We ran SCAN on 2H-CuGaO2 in P63/mmc (biaxially strained by -1.5% in the (0001) plane) and found that its calculated minimum direct band gap is 1.979 eV. Experiment gives unstrained CuGaO2 (Pna21) a band gap of 1.47 eV (powder, diffuse reflectance absorption edge). When Nb1 O4 Ta1 in P21/c is calculated with PBE, the D(E) averaged from about 0.4 eV below to about 0.4 eV above EF is 0.437 states/eV per atom. When Hf4 Mo1 N5 in R-3m is calculated with PBEsol, the calculated band-gap energy is 0.00 eV. We ran LDA on CuGeO2 in P4/nmm (at 5 GPa) and found that its D(E) averaged from about 0.2 eV below to about 0.2 eV above EF is 0.382 states/eV per atom. We ran PET-OMat-S (machine-learned potential) on Mn3 O6 W1 in R3 and found that its atomic volume is 12.1 Å³/atom. Experiment gives Mn3 O6 W1 (R-3) a volume of 11.96 Å³/atom (diffraction). We ran PBEsol on 1T-RhTe2 in P-3m1 (+1.2% biaxial strain in the (0001) plane) (remark: without LO-TO splitting) and found that its highest Γ-point phonon frequency is 195 cm-1. We ran PBE0@PBE on Nb1 O5 Ta1 in C2/m and found that its calculated minimum direct band gap is 4.533 eV. We ran PBEsol on Bi1 Fe2 O6 Ti1 in R3 (uniaxial [0001] strain of -1.6%) and found that its average lateral strain is 0.457 %.